Calculated properties

Within HSE, tetragonal PbWO₄ is found to have a calculated least direct gap of 4.71 eV, a calculated band gap with spin-orbit coupling of 4.30 eV, a density of 8.25 g/cm³ and an energy above competing phases of -53 meV/atom. In experiments on PbWO4 (I41/a), the band gap is 3.9 eV (scheelite), the band gap is 4.7 eV (thermoluminescence and photocurrent) and the density is 8.411 g/cm³ (stolzite (scheelite type), 298 K, X-ray density, X-ray diffraction). Within HSE, monoclinic NaBeBr₃ (C2, no. 5) is found to have a calculated least direct gap of 5.90 eV. monoclinic Rb₂TlLuF₆ (P2₁/c, no. 14) was studied in HSE, where its calculated least direct gap equals 6.21 eV, its density equals 5.21 g/cm³ and its energy above competing phases equals 13 meV/atom. Within HSE, orthorhombic SnIF (Pnma, no. 62) is found to have a calculated least direct gap of 2.82 eV.